First-principles data

compound & space group & case & observed & functional & result \\
\hline
tetragonal NaOH & No. 99 & - & - & HSE & calculated least direct gap 4.98 eV \\
trigonal cesium lithium iridium oxide (Cs2Li4IrO6) & No. 164 & - & - & r²SCAN & magnetic moment 0.00 μB per atom \\
orthorhombic aluminum niobium chloride (AlNbCl8) & No. 63 & - & - & r2SCAN+rVV10 & volume 26.6 Å³ per atom \\
cubic intermetallic BaCd2 & No. 227 & - & - & r²SCAN & magnetic moment 0.00 μB per atom \\
rhombohedral Na2RhGeO6 & No. 146 & - & - & r²SCAN & formation energy -1.35 eV per atom \\
trigonal zirconium bromide (ZrBr) & No. 164 & - & ZrBr (R-3m): volume = 24.86 Å³/atom (diffraction) & GGA-PBE & volume 27.8 Å³ per atom \\
hexagonal GaAsO3 & No. 182 & - & - & r2SCAN+rVV10 & density 4.90 g/cm³; energy above competing phases 28 meV/atom; cohesive energy 4.62 eV/atom \\
trigonal KTiO(BO3) & No. 143 & - & - & r²SCAN & formation energy -2.81 eV per atom \\
HfSeBr2 & C2/m & - & - & rev-vdW-DF2 & formation energy -1.36 eV per atom \\
monoclinic Co3Si4O12 & No. 12 & - & - & r²SCAN & formation energy -2.32 eV per atom \\
cubic Ta3Ni2SiB & No. 227 & without spin polarization & - & r²SCAN & formation energy -0.54 eV per atom \\
monoclinic manganese chromium oxide (Mn2CrO6) & No. 14 & - & - & r2SCAN+U & density 5.10 g/cm³ \\
cubic rubidium iron bromide (RbFeBr3) & No. 221 & - & - & HSE & magnetic moment 0.00 μB per atom \\
Ta5B3N & Cmcm & - & - & r²SCAN & energy above competing phases 92 meV/atom; cohesive energy 7.86 eV/atom; states at Fermi level 0.21 per eV per atom \\
monoclinic VReBr2Cl4 & No. 8 & - & - & r2SCAN+U & volume 27.5 Å³ per atom \\
Zn3Sn7 & P-1 & - & - & r²SCAN & density 5.92 g/cm³; energy above competing phases 37 meV/atom; cohesive energy 2.69 eV/atom; states at Fermi level 0.11 per eV per atom \\
orthorhombic gadolinium nickel carbide (GdNiC2) & No. 38 & - & - & r²SCAN & magnetic moment 0.00 μB per atom \\
Mn4As2Se & Cmcm & - & - & r²SCAN & density 4.76 g/cm³; cohesive energy 3.59 eV/atom \\
Y2CoRuO6 & P21/c & - & - & r²SCAN & calculated band gap 0.29 eV \\
tetragonal mercury tin selenide (Hg2SnSe4) & No. 82 & - & - & r²SCAN & formation energy -0.33 eV per atom \\
triclinic LiClO3 & No. 1 & - & - & G0W0@r2SCAN, before the exciton & calculated band gap by G0W0, before the exciton 7.35 eV \\
hexagonal sodium iron oxide (NaFeO2) & No. 194 & - & NaFeO2 (Pna21): volume = 13.60 Å³/atom (diffraction) & r2SCAN+U & volume 10.7 Å³ per atom \\
monoclinic Mn2O(CO3) & No. 9 & - & - & r2SCAN+U & volume 12.1 Å³ per atom \\
cubic intermetallic IrPtBe2 & No. 225 & - & - & GGA-PBE & formation energy -0.70 eV per atom \\